Computed values

| Formula | Space group | Case | Method | Calculated maximum gap around the Fermi energy [eV] | Calculated energy separation between the highest filled and lowest empty states [eV] | Total magnetization of the cell [μ_B] | max. atomic spin moment m_s [μ_B] | measured |
|---|---|---|---|---|---|---|---|---|
| orthorhombic SrSi6N8 | Imm2 | carbon on the nitrogen site (C_{N}) (site 1 of 3), 12.5% C | HSE06@PBE | 1.821 | 1.656 | 1 | 0.211 | undoped SrSi6N8 (Imm2): band gap 3.6 eV (powder, diffuse reflectance edge) |
| orthorhombic sodium cadmium chloride Na2CdCl4 | Pbam | neutral chlorine self-interstitial (Cl_{i}), 28-atom cell | HSE06@PBE | 3.763 | 0.276 | 0.999 | 0.222 | - |